IrSb3 in Im-3, -1.6% uniaxial strain along [111]
functional: MACE-MPA-0+D3(BJ) (machine-learned potential)
E_strain: 3.008 meV per atom
tension-positive uniaxial stress: -2.373 GPa

gold
functional: r2SCAN+rVV10
single-crystal elastic constant C44: 30.13 GPa
νH: 0.440
longitudinal acoustic velocity (polycrystalline average): 3.203 km s⁻¹
speed of sound (shear waves, polycrystal): 1.048 km s⁻¹
Debye temperature from elastic wave velocities: 137.1 K
measured: C44 = 42 GPa (fcc, 298 K), Poisson's ratio = 0.42 (hard drawn), longitudinal speed of sound = 3240 m/s (293 K, hard drawn), transverse speed of sound = 1200 m/s (293 K, hard-drawn), Debye temperature = 170 K (fcc, 298 K)

YBi2 in Cmce, #64
functional: PET-MAD-S 1.6 (machine-learned potential)
shear modulus (VRH average): 24.03 GPa
Hill-averaged Young's modulus: 62.98 GPa

calcium titanate in R3m, #160
functional: PBEsol+U
mean atomic volume: 11.5 Å³/atom
measured: CaTiO3 (Pnma): volume = 11.18 Å³/atom (diffraction)